Calculated properties

Compound & Space group & System & Theory & Remark & Result & lab value \\
\hline
NbSb$_{3}$O$_{7}$ & P-1, no. 2 & - & r²SCANh & - & formation energy -1.8 eV atom⁻¹ & - \\
intermetallic ScRh$_{2}$In & P6$_{3}$/mmc, no. 194 & - & r2SCAN meta-GGA & - & formation energy -0.6 eV atom⁻¹ & - \\
LiY2Mg2AlB12 & Pmm2 & (210) surface & r2SCAN meta-GGA & - & surface energy γ 1.9 J/m² & - \\
titanium oxide (TiO$_{2}$) & Pmmn, no. 59 & (001) face & r2SCAN meta-GGA & - & IP 8.7 eV & TiO2 (P42/mnm): ionisation energy 7.36 eV (single crystal, (001) face, photoelectron spectroscopy) \\
NaBaH$_{2}$F & Pnma, no. 62 & - & HSE06 hybrid DFT & - & calculated E$_{g}$ 4.1 eV & - \\
lanthanum magnesium carbide (La$_{2}$MgC$_{4}$) & P4/mbm, no. 127 & - & r2SCAN meta-GGA & - & bulk modulus B$_{0}$ 99 GPa & - \\
hafnium titanium tin oxide (HfTiSnO$_{6}$) & Pna2$_{1}$, no. 33 & - & r2SCAN meta-GGA & without LO-TO splitting & highest Γ-point phonon frequency 803 cm⁻¹ & - \\
LuBeCrO4 & Pnma & - & r²SCAN, for its lowest face & - & surface energy γ 1.85 J/m²; ionisation energy (IE) for this crystal face 5.04 eV & - \\
chromium iron boride (CrFeB$_{4}$) & Pmmn, no. 59 & - & r2SCAN meta-GGA & - & site magnetic moment (max.) 0.60 μB; J$_{s}$ 0.00 T; absolute DOS spin polarization at E$_{F}$ 0.00 %; energy of the lowest non-ferromagnetic order relative to the ferromagnetic state -7 meV per magnetic atom & - \\
lanthanum osmium iridium antimonide (LaOs$_{3}$IrSb$_{12}$) & R-3, no. 148 & (13-41) face & r2SCAN meta-GGA & - & surface energy γ 1.2 J/m² & - \\
defect chalcopyrite HgIn$_{2}$Se$_{4}$ & - & - & r²SCAN+rVV10 & - & shear modulus G 16 GPa; Young's modulus E 41 GPa & - \\
CuAlOSe & P4/nmm, no. 129 & - & r2SCAN meta-GGA & - & ratio of the two largest principal plasma energies (smaller/larger) 1; solar absorptivity of a planar surface 65 %; visible light transmittance of a film 200 nm thick 0.00 %; plasmonic quality factor −ε$_{1}$/ε$_{2}$ at 555 nm 0.00; 555 nm reflectivity 37 %; reflectance difference between polarizations at 555 nm 4 points & - \\
Be$_{2}$SnSiP$_{4}$ & I-4, no. 82 & (100) face & r2SCAN meta-GGA & - & surface energy γ 1.1 J/m² & - \\
hafnium oxide (Hf$_{3}$O$_{2}$) & R-3c, no. 167 & - & r2SCAN meta-GGA & - & formation energy -2.1 eV atom⁻¹ & - \\
Be3CrN4 & P-43m & start: r²SCAN & GW (G0W0@r²SCAN) & - & calculated E$_{g}$ 2.9 eV & - \\
indium tin oxide (In$_{2}$SnO$_{5}$) & Cmcm, no. 63 & - & r2SCAN meta-GGA & - & magnetization M 0.0 μB/atom & - \\